| crystal | space group | system | method | remark | result | experiment |
|---|---|---|---|---|---|---|
| Sr2TiRuO6 | P4/mmm | - | r2SCAN | doubtful | volume 12.0 Å³ per atom | - |
| GaAlN2 | P3m1 | - | PBEsol | - | ρ 4.743 g/cc; mean nearest-neighbour (NN) spacing 1.910 Å; a 3.147 Å; c-axis lattice parameter 15.28 Å; average Ga-site bond length (4 nearest neighbors) 1.938 Å | - |
| CuAu-ordered InGaSb2 | P-4m2 | -0.5% biaxial strain in the (001) plane | PBE+D3(BJ) | - | volume 31.7 Å³ per atom | - |
| palladium (Pd) | - | - | PBEsol | - | volume 14.5 Å³ per atom | volume 14.75 Å³/atom (diffraction) |
| ZrSnS4 | P-3m1 | - | rVV10 | - | minimum optical phonon frequency ω_min at the Γ point (imaginary modes negative) 28.03 cm^-1 | - |
| Pb5SnSe6 | P2/m | +1.6% biaxial strain in the (010) plane | PET-OMat-S (machine-learned potential) | - | volume 30.3 Å³ per atom | - |
| LiLa2ZnIn2 | P-6m2 | - | PET-OMat-S (machine-learned potential) | - | stiffness matrix element C44 19.29 GPa; νH 0.325; polycrystalline longitudinal elastic wave velocity vl 3.175 km s⁻¹; aggregate shear-wave velocity VS 1.617 km s⁻¹; Debye temperature from elastic constants 180.6 K | - |
| Li2ZrWO6 | R3 | -1.5% biaxial strain in the (0001) plane | vdW-DF-cx | - | directionally averaged hole effective mass (harmonic mean) 1.998 mₑ | - |
| SnGeSi2O8 | C2 | -1% biaxial strain in the (010) plane | MACE-MPA-0 (machine-learned potential) | - | volume 16.5 Å³ per atom | - |
| La2CuVS6 | Fm-3m | - | PBE | - | electronic density of states near the Fermi level (within about 0.2 eV) 0.560 states/eV per atom; spin polarisation of the electronic states near the Fermi level 52.54 %; largest single-site spin moment (m_max) 0.723 μ_B | - |
| InGaS2 | R3m | on the lattice of InGaSe2 | HSE06@PBE | - | calculated E_gap 0.99 eV | - |
| CuZn2ScSe4 | I-42m | - | r2SCAN | doubtful: it includes the strain energy of another functional's geometry | formation energy per atom -0.98 eV atom⁻¹ | - |
| silver orthovanadate (Ag3VO4) | C2/c | - | r2SCAN | - | directionally averaged hole effective mass (harmonic mean) 1.245 mₑ | - |
| NaBiTe2 | Fdd2 | - | PBEsol | - | directionally averaged hole effective mass (harmonic mean) 0.662 mₑ; energy relative to the P4/mmm phase -77.32 meV atom⁻¹ | - |
| PbSrNb2O6 | P4/mmm | - | LDA | - | electronic density of states near the Fermi level (within about 0.2 eV) 0.324 states/eV per atom | - |
| Fe2Pt3Ni3 | Pmm2 | +0.8% biaxial strain in the (001) plane | PBEsol | - | magnetization M 1.19 μ_B/atom | - |
| LuAlTa2O8 | P2 | - | SevenNet-l3i5 (machine-learned potential) | - | minimum optical phonon frequency ω_min at the Γ point (imaginary modes negative) 94.84 cm^-1 | - |
| TlYS2 | R-3m | on the lattice of TlBiS2 | r2SCAN | - | mean nearest-neighbour (NN) spacing 2.911 Å; average Y-site bond length (6 nearest neighbors) 2.787 Å | - |
| PbSiC2 | P3m1 | - | r2SCAN | - | bulk modulus B0 145 GPa | - |
| Zn6PAs3 | R-3m | - | LAK | - | calculated E_gap 0.00 eV | - |
| diamond-cubic Ge | Fd-3m | - | PBEsol | - | estimated Vickers hardness (empirical correlation) 7.205 GPa; polycrystalline longitudinal elastic wave velocity vl 4.976 km s⁻¹; aggregate shear-wave velocity VS 3.006 km s⁻¹; Debye temperature from elastic constants 348.7 K | Knoop hardness 800 kgf/mm², or 7.85 GPa (diamond, 298 K), longitudinal speed of sound 5.41 km/s, transverse speed of sound 3.26 km/s, Debye temperature 370 K (diamond structure, approximate value) |
| W3S4Se2 | - | isolated sheet | PBE | doubtful | ionization potential 5.24 eV | - |
| rutile titania | - | -1% uniaxial strain along [001] | MACE-MPA-0 (machine-learned potential) | - | strain energy Es 1.166 meV atom⁻¹; applied uniaxial stress (σ > 0 for tension) -3.511 GPa | - |
| Cd2GaTaAs4 | Pmm2 | - | PBEsol | - | formation energy per atom 0.03 eV atom⁻¹ | - |